First-principles data

Q: What does DFT (r2SCAN) give for Ni$_{16}$Si$_{31}$B (I$\bar{4}$3m)?
A: The volume is 12.8 Å³ per atom.

Task: estimate the DFT (r2SCAN) result for SrAl$_2$As$_2$ (P2$_1$/c).
Answer: volume 24.5 Å³ per atom

Q: What does DFT (r2SCAN) give for Cu$_{29}$Se$_{16}$ (P1)?
A: The volume is 17.9 Å³ per atom.

Q: What does DFT (r2SCAN) give for SrCa$_2$B$_{12}$O$_{21}$ (Pm)?
A: The volume is 8.2 Å³ per atom.

Task: estimate the r²SCAN+rVV10 result for PbSn$_7$Te$_8$ (Pmmm).
Answer: volume 32.0 Å³ per atom

Task: estimate the r²SCAN+rVV10 result for ZnSnS2Cl2 (P-3m1).
Answer: volume 22.3 Å³ per atom

Q: What does r²SCAN+rVV10 give for Cs$_2$S$_4$O$_{13}$ (C2/c)?
A: The volume is 16.9 Å³ per atom.

Q: What does r²SCAN+U+rVV10 give for Co2(SeO3)(TeO3) (R-3)?
A: The volume is 13.8 Å³ per atom.

Task: estimate the hybrid DFT (HSE06) result for K$_2$MgZn$_5$O$_7$ (Pmn2$_1$).
Answer: volume 13.2 Å³ per atom

Task: estimate the hybrid DFT (HSE06) result for Ba$_{16}$TiOsW$_6$O$_{40}$ (Cm).
Answer: volume 15.4 Å³ per atom

Q: What does DFT (r2SCAN) give for SrAgTiTaO$_6$ (R3)?
A: The volume is 12.1 Å³ per atom.

Q: What does hybrid DFT (HSE06) give for CsNb$_3$O$_8$ (Pnma)?
A: The volume is 16.9 Å³ per atom.

Task: estimate the DFT (r2SCAN) result for TlIO3 (R3m).
Answer: volume 18.6 Å³ per atom

Q: What does DFT (r2SCAN) give for YV$_7$O$_{19}$ (P6$_3$mc)?
A: The volume is 20.2 Å³ per atom.

Q: What does r²SCAN+U give for AlMoO$_3$ (R$\bar{3}$)?
A: The volume is 10.2 Å³ per atom.

Task: estimate the r²SCAN+rVV10 result for K$_5$SbH$_3$I (P4mm).
Answer: volume 29.6 Å³ per atom

Q: What does DFT (r2SCAN) give for ilmenite NaSbO3 (R-3) (no spin)?
A: The volume is 12.9 Å³ per atom.
Measurements on NaSbO3 (R-3) find a volume of 12.92 Å³/atom (diffraction).

Q: What does DFT (r2SCAN) give for Bi$_5$Ge$_2$O$_{12}$ (C2/m)?
A: The volume is 13.9 Å³ per atom.

Task: estimate the r²SCAN+rVV10 result for HfGeSe$_3$ (Pnma).
Answer: volume 26.0 Å³ per atom

Q: What does DFT (r2SCAN) give for GdHfTaO$_6$ (P2$_1$/c)?
A: The volume is 12.7 Å³ per atom.

Q: What does DFT (r2SCAN) give for Al3TaN4 (P63/mmc)?
A: The volume is 8.8 Å³ per atom.

Task: estimate the hybrid DFT (HSE06) result for Mg$_7$Mn$_8$Sc$_4$O$_{21}$ (C2/m).
Answer: volume 10.8 Å³ per atom

Task: estimate the r²SCAN+rVV10 result for CaY$_2$HfSe$_6$ (Pmn2$_1$).
Answer: volume 23.6 Å³ per atom

Q: What does r²SCAN+D4 give for AlMo3Si2ON8H3 (P3m1)?
A: The volume is 9.7 Å³ per atom.